DFT results

BN (boron nitride) (space group Fmm2) | LDA (VWN) | theoretical band gap 3.22 eV; vs measured: BN (h-BN, P63/mmc): band gap 6.1 eV
monoclinic KO3Cl (space group P21/m) | PBE0@PBE | theoretical band gap 8.00 eV; vs measured: band gap 8.0 eV (reflection and photoemission yield spectra)
α-PbO2-type germanium oxide (space group Pbcn) | HSE06@PBE | theoretical band gap 3.54 eV; vs measured: GeO2 (rutile, P42/mnm): band gap 4.68 eV
ordered Zr0.5Ti0.5O2 (space group I41/a) | GW (G0W0@PBE) | theoretical band gap 4.84 eV; vs measured: Zr0.5Ti0.5O2 (alloy, Pbcn): band gap 3.65 eV (diffuse reflectance at room temperature)
ordered W0.5Mo0.5S1.5Se0.5 (space group Cm), 2D sheet, N = 2 layers | HSE06 | theoretical band gap 1.69 eV
InTe (indium monotelluride) (space group R3m) | LDA (remark: doubtful: the gap is so narrow that the bands may be crossed or inverted) | theoretical band gap 0.08 eV; vs measured: InTe (I4/mcm): band gap 0.22 eV (polycrystal, optical absorption)
KNaH2 (space group P4/mmm), (110) surface, 10.3 Å film | LDA | theoretical band gap 2.54 eV
PdPtSe4 (space group P21/c), (010)-oriented surface, film thickness 5.9 Å | PBE | theoretical band gap 0.99 eV
InN3ScY, film, in (010) orientation,, thickness ≈ 7 Å, indices referred to the ordered cell, Al substituted for the outermost Y | HSE06 | theoretical band gap 1.70 eV
ordered Si0.75Ge0.25C (space group P-43m) | WC | theoretical band gap 1.59 eV
Ir2MoSi2Zr (space group Pmn21) | PBEsol | theoretical band gap 0.00 eV
TiP-type zirconium monoarsenide (space group P63/mmc), (11-20)-oriented surface, film thickness 7.6 Å | r²SCAN | theoretical band gap 0.00 eV; vs measured: bulk ZrAs (P63/mmc): band gap 0 eV (metallic, no gap)
NiPtSi2 (space group P4mm), (110)-oriented surface, film thickness 4.6 Å | PBEsol | theoretical band gap 0.00 eV
ordered Hf1.5Ti0.5CN (space group P4mm), (110)-oriented surface, film thickness 6.8 Å | vdW-DF-C09 | theoretical band gap 0.00 eV
zinc-blende cadmium(II) sulfide | HSE06 | theoretical band gap 1.91 eV; vs measured: band gap 2.5 eV (β, zincblende)
Pt3Se4Te2 (space group P3m1), sheet, 2 layers | PBE+rVV10L | theoretical band gap 0.00 eV
Mn2NiZn (space group P4/mmm), (110)-oriented surface, film thickness 4.1 Å | PBEsol | theoretical band gap 0.00 eV
SrCaPBr (space group P4/mmm) | LDA | theoretical band gap 0.00 eV
half-Heusler BiCoZr | HSE06 | theoretical band gap 1.30 eV
Ga3NAs2 (space group P3m1), (11-20) surface, 7.4 Å film | LDA | theoretical band gap 0.83 eV
Nb3O8Ti (space group Cmmm), (010)-oriented surface, film thickness 10.4 Å | r²SCAN | theoretical band gap 0.00 eV
Cs5NaO12Rb6 (space group Pmm2) | PBEsol | theoretical band gap 1.40 eV
ordered SnS0.5Se0.5 (space group Pmc21) | LDA | theoretical band gap 0.55 eV
zinc-blende aluminum arsenide | GW (G0W0@PBE) | theoretical band gap 1.94 eV; vs measured: band gap 2.16 eV (cubic, indirect)